hexagonal Al4SiC4 [P63mc] by PBEsol → electron effective mass m* 0.32 mₑ
Cs2CAs2 [I4/mmm] by PBEsol → volumetric mass density 2.740 g cm⁻³, mean distance to the closest neighbouring atom 2.521 angstrom, cell parameter a 7.102 angstrom, Cs-site bond length averaged over the 4 nearest neighbours 3.639 angstrom
hexagonal YMn3Ni2 [P6/mmm] by PBEsol (remark: not the ground state) → volumetric mass density 7.761 g cm⁻³, mean distance to the closest neighbouring atom 2.460 angstrom, cell parameter a 4.740 angstrom, c-axis lattice parameter 4.081 angstrom, Mn-site bond length averaged over the 8 nearest neighbours 2.413 angstrom
cubic LaFeO3 [Pm-3m] by PBEsol → atomic volume 11.0 Å³/atom; vs lab value: LaFeO3 (Pnma): volume = 12.10 Å³/atom (50 K, diffraction)
orthorhombic Zr3NiO [Cmcm], +0.75% biaxial strain parallel to (010) by PBEsol+DMFT → theoretical band gap 0.00 eV
Au2CuSb [P4/mmm] by PBEsol → atomic volume 17.8 Å³/atom
rock salt ScSb by PBEsol → volumetric mass density 5.666 g cm⁻³, mean distance to the closest neighbouring atom 2.902 angstrom, cell parameter a 5.803 angstrom, Sc-site bond length averaged over the 6 nearest neighbours 2.902 angstrom; vs lab value: a = 5.86 Å (rock-salt)
tetragonal LiCa2RuO6 [I4/m], uniaxially strained by +1.6% along [110], zero transverse strain by PBEsol+DMFT → highest long-lived on-site d-electron moment in the paramagnetic (PM) phase 0.525 μB, largest instantaneous d-electron local moment 1.752 μB, quasiparticle mass renormalization 1.357
tetragonal Mn5Mo2 [I4/mmm] by HSE03 → theoretical band gap 0.00 eV
cubic Sr2VPtO6 [Fm-3m] by r2SCAN → reflectance at 589 nm 36.28 %, index of refraction n for 589 nm light 3.151, extinction coefficient at 589 nm 1.597, index of refraction n for 193 nm light 1.613, extinction coefficient at 193 nm 0.984
tetragonal Gd3HfO [P-4m2] by PBEsol → atomic volume 21.9 Å³/atom
tetragonal TaW6Co [P4/mmm] by PBEsol → compression modulus 290 GPa
A-type Gd2O3, +1.6% biaxial strain parallel to (11-20) by r2SCAN (remark: doubtful) → electron effective mass m* 2.85 mₑ
tetragonal Ba2Ag4InGe3 [P-4m2] by MS-B86bl → average DOS within approximately ±0.2 eV of the Fermi level 0.468 states/eV per atom
rhombohedral Zr3TaCr8 [R3m] by HSE06 → E_form 0.71 eV/atom
tetragonal Sr2TeSe2 [I4/mmm], at a pressure of 2 GPa by vdW-DF-cx → directionally averaged hole effective mass (harmonic mean) 0.489 mₑ
FeCu12In3 [P4/mmm], +3% uniaxial strain along [100] by PBEsol → atomic volume 13.1 Å³/atom
tetragonal Hf2MoPt [P4/mmm] by PET-OMAD-S (machine-learned potential) → elastic tensor component C44 62.64 GPa, ν (Hill average) 0.340, longitudinal sound speed in the polycrystalline material 4.073 km s⁻¹, v_t (polycrystal) 2.007 km s⁻¹, Debye temperature (elastic) 257.4 K
monoclinic Na3Mn2AsO6 [C2/m] by r2SCAN → atomic volume 11.0 Å³/atom
rhombohedral Y2Al3BN6 [R3] by PET-OMat-S (machine-learned potential) (remark: without LO-TO splitting) → highest optical phonon frequency at Γ 1049 1/cm
tetragonal Ga2Te5 [I4/m], sheared by +3.38% between the [001] and [100] axes by HSE06 → theoretical band gap 1.62 eV; vs lab value: Ga2Te5 (I4/m): smallest direct gap = 1.36 eV (film, optical absorption corrected for scattering)
cubic CoAuAgIn [F-43m] by MACE-MPA-0 (machine-learned potential) (remark: not the ground state; without LO-TO splitting) → highest optical phonon frequency at Γ 149 1/cm
tetragonal Sr2RuPt3Si4 [P-4m2] by r2SCAN → compression modulus 126 GPa
monoclinic ordered Hf0.25Ti0.75Se2 [C2/m], at a pressure of 2 GPa by PBEsol → atomic volume 20.9 Å³/atom